Computed values

When SrBi2O6 (P-31m) is measured, the volume is 15.77 Å³/atom (diffraction). We ran MS-PBEl on SrBi$_{2}$O$_{6}$ (P$\bar{3}$1m) and found that its volume is 16.8 A^3/atom.
When CoPdS$_{2}$ (P$\bar{6}$m2) is calculated with DFT (r2SCAN), the volume is 15.4 A^3/atom.
We ran DFT (PBEsol) on Pt5Rh2Al7 (Cmmm) and found that its volume is 14.0 A^3/atom.
We ran DFT (PBEsol) on NaLiZnTe$_{2}$ (P3m1) (-1.5% biaxial strain in the (0001) plane) and found that its volume is 25.0 A^3/atom.
We ran DFT (PBEsol) on NiRh$_{2}$Al$_{3}$ (P$\bar{3}$m1) and found that its volume is 12.8 A^3/atom.
We ran DFT (r2SCAN) on Sn4As3P (Pm-3m) and found that its volume is 23.2 A^3/atom.
When Pt$_{2}$CuAl (P2/m) (-1% uniaxial strain along [001]) is calculated with DFT (r2SCAN), the volume is 14.2 A^3/atom.
We ran DFT (LDA) on Cs2AgBiBr6 (Fm-3m) (+1.2% biaxial strain in the (001) plane) and found that its volume is 34.2 A^3/atom.
We ran MACE-MPA-0 (machine-learned potential) on Cd$_{3}$CaO$_{4}$ (Cmmm) and found that its volume is 13.7 A^3/atom.
When Cs$_{4}$Cu$_{2}$PSb (Amm2) is calculated with DFT (PBEsol), the volume is 34.8 A^3/atom.
Measurements on unstrained SiC (R3m) find a volume of 10.36 Å³/atom (diffraction). When SiC (P$\bar{4}$m2) (-0.5% biaxial strain in the (001) plane) is calculated with DFT (LDA), the volume is 10.4 A^3/atom.
We ran MACE-MPA-0 (machine-learned potential) on Sn7Si2C3 (P3m1) (at 4 GPa) (remark: doubtful: it relaxed to a cell whose proportions differ from the given one's by over 8%) and found that its volume is 19.9 A^3/atom.
When Cd$_{2}$SnPbP$_{3}$Sb (P1) is calculated with DFT (r2SCAN), the volume is 28.4 A^3/atom.
When Sc$_{3}$Ni$_{2}$Ag (P4/mmm) (-2.4% biaxial strain in the (100) plane) is calculated with PET-OMAD-S (machine-learned potential), the volume is 16.2 A^3/atom.
We ran DFT (r2SCAN) on Cs$_{3}$TcO$_{4}$ (I$\bar{4}$2m) and found that its volume is 24.2 A^3/atom.
We ran r2SCAN+rVV10 on C$_{8}$H$_{26}$Al$_{2}$N$_{4}$ (P$\bar{1}$) and found that its volume is 8.1 A^3/atom.
When Ti3RuCoCu (I4/mmm) (-1.5% biaxial strain in the (001) plane) is calculated with PET-OMat-S (machine-learned potential), the volume is 14.0 A^3/atom.
When YNiGeSi (Cmcm) is calculated with PET-OMat-S (machine-learned potential), the volume is 17.0 A^3/atom.
When LaZr (Pm$\bar{3}$m) is calculated with DFT (r2SCAN), the volume is 28.4 A^3/atom.
When TiNb4N5 (C2/m) is calculated with PET-OMat-S (machine-learned potential), the volume is 10.8 A^3/atom.
When HfTiN (P4/nmm) is calculated with DFT (r2SCAN), the volume is 13.6 A^3/atom.
We ran DFT (PBEsol) on Ag$_{3}$TeSe$_{3}$Br (R3m) and found that its volume is 27.3 A^3/atom.
Experimentally, TiNi3 (P63/mmc) at ambient pressure has a volume of 11.67 Å³/atom (diffraction). When TiNi$_{3}$ (Pmmn) (at 10 GPa) is calculated with PET-MAD-S 1.6 (machine-learned potential), the volume is 11.0 A^3/atom.
We ran DFT (PBEsol) on La4Bi3Te (Cmmm) and found that its volume is 34.6 A^3/atom.